Computed values

compound	space group	system	method	remark	result	experiment
Co2TlO3	P-1	-	PBE+U	-	maximum local spin moment 2.710 Bohr magnetons	-
Sc5MnPd4	P4/mmm	spins alternating (110) planes	DFT (r2SCAN)	doubtful	maximum local spin moment 4.445 Bohr magnetons; E − EFM (FM-initialized reference) 29.07 meV per Mn atom	-
defect chalcopyrite manganese gallium selenide	-	+1% uniaxial strain along [001]	DFT (r2SCAN)	-	maximum local spin moment 4.382 Bohr magnetons; 50th-percentile optical transition energy 5.410 eV; E_strained − E_unstrained 0.264 meV atom⁻¹; applied uniaxial stress (σ > 0 for tension) 0.330 GPa	unstrained MnGa2Se4 (I-4): ordered moment = 4.8 μB (for Mn, neutron powder diffraction at 4.2 and 3 K)
Sr3V2Se7	I4/mmm	at 4.5 GPa	hybrid DFT (HSE06)	-	maximum local spin moment 1.702 Bohr magnetons	-
Cs2Li2RhO4	Immm	+2% biaxial strain in the (001) plane	DFT (r2SCAN)	-	maximum local spin moment 0.585 Bohr magnetons; E_strained − E_unstrained 5.174 meV atom⁻¹; average in-plane normal stress (+ tensile, − compressive) 2.745 GPa	-
VTe2	P63mc	+2.25% biaxial strain in the (0001) plane, other dimensions held	hybrid DFT (HSE06)	-	maximum local spin moment 1.819 Bohr magnetons	-
Mg2CoO3	Immm	-	hybrid DFT (HSE06)	not the ground state; doubtful: a reported test of magnetic order or of stability may not show what is said of it	maximum local spin moment 2.669 Bohr magnetons	-
gadolinium scandate	P6_3/mmc	-	hybrid DFT (HSE06)	-	maximum local spin moment 6.837 Bohr magnetons	-
SrCr2O5	P2_1/m	-	TASK	-	maximum local spin moment 2.135 Bohr magnetons	-
Mn2HgS2Te	Imm2	-	hybrid DFT (HSE06)	not the ground state	maximum local spin moment 4.486 Bohr magnetons	-
LiMnPO	Pmma	-	DFT-PBEsol	-	maximum local spin moment 2.424 Bohr magnetons	-
CsNiRhCl6	P-31m	-	DFT-PBEsol	-	maximum local spin moment 1.222 Bohr magnetons	-
Tl2MnF6	P-3m1	-	TM	-	maximum local spin moment 2.703 Bohr magnetons	-
CuCr2Te4	Fd-3m	spins parallel	DFT (LDA)	-	maximum local spin moment 2.669 Bohr magnetons	CuCr2Te4 (spinel, Fd-3m): ordered moment = 3.1118 μB (for Cr, 4.2 K, B site)
Ba3HfMn2O9	P-3m1	+4.5% shear strain between [0001] and [11-20]	DFT (r2SCAN)	-	maximum local spin moment 2.759 Bohr magnetons; E_strained − E_unstrained 8.927 meV atom⁻¹; shearing stress 5.034 GPa	-
NpPd2Si2	I4/mmm	+1.2% biaxial strain in the (110) plane	hybrid DFT (HSE06)	not the ground state; doubtful: the result may have an error that comes from the set-up or the analysis	maximum local spin moment 3.789 Bohr magnetons	-
RbMnSb	P4/nmm	-	rev-vdW-DF2	-	maximum local spin moment 3.779 Bohr magnetons; magnetocrystalline anisotropy energy (positive for an easy axis) 0.160 meV atom⁻¹; magnetocrystalline anisotropy energy density (positive for an easy axis) 0.851 MJ/m³; orbital magnetic moment of the most magnetic element 0.049 Bohr magnetons	ordered moment = 4.22 μB (for Mn, at 9.9 K, by neutron diffraction)
Cu4Ni2SiGeO10	Cm	+1.5% uniaxial strain along [001]	hybrid DFT (HSE06)	-	maximum local spin moment 1.735 Bohr magnetons	-
CaCr2O5	P21/m	-	hybrid DFT (HSE06)	not the ground state	maximum local spin moment 1.693 Bohr magnetons	-
KH3Cu2S2O10	C2/m	-	PBEsol+SOC	-	maximum local spin moment 0.634 Bohr magnetons; largest magnitude of the atomic orbital moment μL 0.070 Bohr magnetons	-
CeIr3B	Pm-3m	-2.4% biaxial strain in the (001) plane	DFT-PBEsol	-	maximum local spin moment 0.079 Bohr magnetons; E_strained − E_unstrained 24.13 meV atom⁻¹; average in-plane normal stress (+ tensile, − compressive) -11.06 GPa	-
Ti5Ag3	P4/mmm	-	DFT-PBEsol	doubtful	maximum local spin moment 0.544 Bohr magnetons	-
MnIr3O8	R-3m	+2% uniaxial strain along [11-20], other dimensions held	hybrid DFT (HSE06)	doubtful: the cells may be in different spin or electronic states, so their differences needn't come from the stated change	maximum local spin moment 3.447 Bohr magnetons	-
SrReF6	R-3m	on the lattice of BaReF6	TM	-	maximum local spin moment 2.484 Bohr magnetons	-